Computed values

Nb4O32PtSr23 in Amm2, #38; r²SCAN; ΔH_f: -2.91 eV atom⁻¹
(0001) P3Pb2Sn2 surface in R-3m, #166; r2SCAN+rVV10; surface energy: 0.30 J/m2
BBeW2 in Amm2, #38; r²SCAN; r2SCAN adsorption energy difference (H2O minus NH3): 0.421 eV
Zr5N2 in C2/c, (301) surface; PBEsol; surface energy: 2.24 J/m2
BaThV2O8 in I-4m2; HSE06; calculated lowest direct bandgap: 4.52 eV; bandgap calculated with spin–orbit coupling (SOC): 4.45 eV
Sc35NbSb18P18 in P3m1; r²SCAN; average volume per atom: 21.9 Å3/atom
CoHoSi2 in Cmcm, #63; r²SCAN; average volume per atom: 15.8 Å3/atom; vs experiment: volume 15.36 Å³/atom (diffraction)
Nd4O7Pd in P-1, #2; HSE06 (remark: 4f levels left out); calculated energy gap: 2.68 eV